First-principles data

When güggenite (MgCu₂O₃) is calculated with LDA, the computed band gap E_g is 0.00 eV. Measurements on it find a band gap of 1.0 eV.
We ran r2SCAN on Pb₂GeSiTe₈ (C2/m, no. 12) and found that its formation energy per atom is 0.09 eV atom⁻¹.
We ran PET-OMat-S (machine-learned potential) on GeSiC (P3m1) and found that its wavenumber of the lowest-lying optical phonon at the Brillouin zone centre (negative if imaginary) is 109.3 cm-1.
When BaTa₂O₆ (P4/mmm, no. 123) is calculated with rev-vdW-DF2, the computed lowest direct band-gap energy E_dir is 2.578 eV. As measured, BaTa2O6 (tetragonal, P4/mbm) has a band gap of 3.8 eV.